Simulation summary

Task: estimate the PBEsol result for InB4NAs4 (R3m) (+2.4% biaxial strain in the (10-10) plane).
Answer: V/N 14.6 A^3/atom

Q: What does LDA give for BeCdHgTe3 (P3m1, #156)?
A: The V/N is 29.0 A^3/atom.

Task: estimate the rVV10 result for MoNbSe3Te (P3m1, #156).
Answer: V/N 23.3 A^3/atom

Task: estimate the BEEF-vdW result for ordered Na0.5Li0.5Se (P-6m2, #187).
Answer: V/N 23.7 A^3/atom

Task: estimate the r²SCAN result for Nb4NiPd3Ta4 (I4mm, #107).
Answer: V/N 16.6 A^3/atom

Q: What does WC give for AgGaPt2 (P4/mmm, #123)?
A: The V/N is 15.2 A^3/atom.

Task: estimate the LDA result for SSe2Sr3 (P-3m1, #164).
Answer: V/N 27.8 A^3/atom

Task: estimate the LDA result for Cs2PtCl6 (Fm-3m).
Answer: V/N 26.7 A^3/atom
In experiments on it, the volume is 29.35 Å³/atom (diffraction).